{"formula": "FeCo2Pd intermetallic", "sg": "Pmm2, No. 25", "xc": "PBE", "mean density of states in a window of roughly ±0.2 eV centred on E_F [states/eV per atom]": 0.916, "mean Fermi velocity ⟨v_F⟩ [10⁵ m/s]": 2.627, "spin polarisation near the Fermi level [%]": -68.77, "highest spin magnetic moment among all atomic sites [μ_B]": 2.670}
{"formula": "VZrS2Se2", "case": "2D form", "xc": "WC", "total magnetic moment per atom [μ_B/atom]": 0.17}
{"formula": "indium monotelluride", "case": "2D form, keeping the InSe lattice", "xc": "PBEsol", "E_vac − E_VBM [eV]": 4.81}
{"formula": "Hf2CN", "sg": "P2/m", "xc": "SevenNet-l3i5 (machine-learned potential)", "volume per atom [A^3/atom]": 12.1}
{"formula": "NbW2MoSe8", "sg": "Imm2", "case": "+0.75% biaxial strain in the (010) plane", "xc": "GFN1-xTB (tight binding)", "mean density of states in a window of roughly ±0.4 eV centred on E_F [states/eV per atom]": 0.317, "elastic strain energy [meV per atom]": 1.150, "avg. in-plane stress (+ = tension) [GPa]": 1.220}
{"formula": "lead titanium tin oxide Pb2TiSnO6", "sg": "P4/mmm, No. 123", "xc": "TASK", "remark": "doubtful", "electron band mass [m₀]": 0.83}
{"formula": "HfZrP2I2", "case": "2D form", "xc": "PBE", "remark": "doubtful", "E_vac − E_VBM [eV]": 4.46}
{"formula": "ordered Ta0.4Nb0.6N", "sg": "R-3m, No. 166", "case": "under an applied pressure of 10 GPa", "xc": "r²SCAN", "lattice parameter along the a axis [Å]": 3.090, "lattice constant c [Å]": 37.83, "density [g/cm3]": 11.32, "⟨d_NN⟩ [Å]": 2.172, "d_min(N–first shell) [Å]": 2.149, "longest center-to-vertex distance in the N coordination polyhedron [Å]": 2.217}
{"formula": "post-perovskite calcium iridate", "case": "(001)-plane biaxial strain: +1.6%", "experiment": "unstrained CaIrO3 (post-perovskite, Cmcm): band gap = 0.34 eV (resistivity)", "xc": "r²SCAN", "computed VBM–CBM gap [eV]": 0.00}
{"formula": "ordered Si0.75Ge0.25", "sg": "P-4m2, No. 115", "xc": "r²SCAN", "volume per atom [A^3/atom]": 20.7}
{"formula": "ruthenium", "sg": "Im-3m, No. 229", "experiment": "Ru (P63/mmc): volume = 13.55 Å³/atom (diffraction)", "xc": "LDA", "volume per atom [A^3/atom]": 13.5}
{"formula": "hafnium niobium nitride HfNb2N3", "sg": "C2/m, No. 12", "xc": "WC", "remark": "doubtful: it includes the strain energy of another functional's geometry", "heat of formation [eV/atom]": -1.44}